Computed values

1. PdSnF6 in R-3m: r2SCAN mean atomic volume 13.1 Å^3/atom
2. Sb2Te3 (antimony telluride) in Pnma: rVV10 mean atomic volume 35.0 Å^3/atom; vs lab value: Sb2Te3 (R-3m): volume = 31.97 Å³/atom (302 K, diffraction)
3. Y4AsTe3 in Cmmm: PET-OMAD-S (machine-learned potential) mean atomic volume 27.0 Å^3/atom
4. TaNb2SiC4 in P3m1, at 4.5 GPa: HSE12s mean atomic volume 12.7 Å^3/atom